Calculated properties

SevenNet-0 (machine-learned potential) run on ordered Cd0.5Zn0.5S0.5Se0.5 (Pmm2, no. 25), (001) in-plane biaxial strain of -1.6% finished: volume = 24.5 Å³/atom
PET-OMat-S (machine-learned potential) run on C49 TiSi2 (Cmcm), +0.75% biaxial strain in the (001) plane finished: volume = 14.5 Å³/atom [lab value: unstrained TiSi2 (Fddd): volume = 14.14 Å³/atom (diffraction)]
PBE+U run on iron åkermanite (Ca2FeSi2O7) finished: volume = 13.5 Å³/atom
DFT-PBEsol run on ordered Ba0.5Ca0.5TiO3 (Cmcm, no. 63), cell parameters taken from SrCaTi2O6 finished: mean distance to the nearest neighbour = 2.058 Å, mean distance from the Ba site to its 10 nearest neighbours = 2.705 Å
PBE0@PBE run on HfPtS2Se2 (P3m1, no. 156), [1-100] axis strained uniaxially by +2% finished: calculated smallest direct gap = 2.695 eV
DFT (LDA) run on Nb2CSn MAX phase finished: volume = 15.3 Å³/atom
DFT-PBE run on ordered Al0.75Ga0.25N (Pm-3m, no. 221), (001) in-plane biaxial strain of +1.5% finished: calculated band gap = 1.53 eV [lab value: Al0.75Ga0.25N (alloy, P63mc): band gap = 5.2 eV (film, doped, 295 K, photoluminescence)]
DFT-PBE run on intermetallic NiCu (P-6m2, no. 187) finished: volume = 11.4 Å³/atom
DFT (LDA) run on ordered InP0.25As0.75 (Pc, no. 7) finished: volume = 26.5 Å³/atom
SevenNet-l3i5 (machine-learned potential) run on ScTaO4 (scandium tantalate) (P-4m2, no. 115) finished: formation energy = -3.02 eV/atom
DFT-PBEsol run on SnC (tin carbide) (P6_3mc, no. 186), strained +1.5% in shear between [1-100] and [11-20] finished: mean distance to the nearest neighbour = 2.175 Å, shortest distance from C to its first shell of neighbours = 2.174 Å, longest distance from C to its first shell of neighbours = 2.184 Å
PBE+U run on V3Fe2PbO8 (vanadium iron lead oxide) (Ama2, no. 40) finished: volume = 15.4 Å³/atom